vanadium palladium carbide (V2Pd2C) [R-3m] was studied in HSE06 (remark: without LO-TO splitting), where its highest zone-center phonon frequency equals 732 cm-1. the Hf-Cu-Ni-Al compound Hf2CuNi3Al2 [P-4m2] was studied in PET-OMat-S (machine-learned potential) (remark: without LO-TO splitting), where its highest zone-center phonon frequency equals 288 cm-1. Ta2O5 [Cmmm] (+1.6% biaxial strain in the (010) plane) was studied in PBEsol (remark: without LO-TO splitting), where its highest zone-center phonon frequency equals 844 cm-1. NaInP2Se3S3 [P1] (on the lattice of NaAlP2Se3S3) was studied in rVV10 (remark: without LO-TO splitting), where its highest zone-center phonon frequency equals 534 cm-1. Within r2SCAN, barium strontium niobium oxide (Ba3SrNb2O9) [P-3m1] (+1.2% biaxial strain in the (0001) plane) (remark: without LO-TO splitting) is found to have a highest zone-center phonon frequency of 824 cm-1. When BaO (Fm-3m) is measured, the highest zone-centre phonon is 146 cm⁻¹ (infrared TO mode). barium oxide [P42/mnm] was studied in PBEsol (remark: without LO-TO splitting), where its highest zone-center phonon frequency equals 386 cm-1. AgCuZnGeSe4 [I-4] was studied in PET-OMat-S (machine-learned potential) (remark: without LO-TO splitting), where its highest zone-center phonon frequency equals 234 cm-1. TiSi3C4 [P3m1] was studied in PBEsol (remark: without LO-TO splitting), where its highest zone-center phonon frequency equals 856 cm-1. As measured, unstrained CoSi (B20 cubic, P213) has a highest zone-centre phonon of 423.4 cm⁻¹ (single crystal, 40 K, inelastic neutron scattering). CsCl-type cobalt monosilicide [Pm-3m] (+1% uniaxial strain along [001], other dimensions held) was studied in PET-OMat-S (machine-learned potential) (remark: without LO-TO splitting), where its highest zone-center phonon frequency equals 259 cm-1. Within r2SCAN, LiCuInAlTe4 [I-4] (+2% uniaxial strain along [110]) (remark: without LO-TO splitting) is found to have a highest zone-center phonon frequency of 347 cm-1. Within MACE-MPA-0 (machine-learned potential), barium palladium gold phosphide (Ba2PdAuP2) [P-6m2] (at 4 GPa) (remark: without LO-TO splitting) is found to have a highest zone-center phonon frequency of 253 cm-1. ordered ScTe0.5Se0.5 [P-6m2] was studied in SG4 (remark: without LO-TO splitting), where its highest zone-center phonon frequency equals 259 cm-1.